Calculated properties

We ran DFT-HSE06 on cobalt at the platinum position (CoPt) in L12 Fe3Pt (1 in 8) and found that its electronic density of states near the Fermi level (within about 0.4 eV) is 0.398 states/eV per atom, its degree of spin polarisation around EF is -55.53 %, its net spin magnetic moment per cell is 79.25 Bohr magnetons and its largest local spin magnetic moment μ_spin is 3.297 Bohr magnetons.
Measurements on CaMoO4 (I41/a) find a volume of 12.98 Å³/atom (diffraction). We ran WC on CaMoO4 in P4/nbm, No. 125 and found that its average volume per atom is 12.5 Å³/atom.
When a sheet of SiSe in Cmc21 (2 layers) is calculated with r²SCAN+D3(BJ), the average nearest-neighbour interatomic distance is 2.297 Å, the thickness excluding van der Waals radii is 11.24 Å and the mean layer spacing is 7.022 Å.
We ran DFT-PBEsol on Ca4Ta4SO13 in Pmm2, No. 25 (middle pair) and found that its theoretical largest eigenvalue gap in the neighborhood of the Fermi level is 1.443 eV and its theoretical E_LUMO − E_HOMO is 1.443 eV.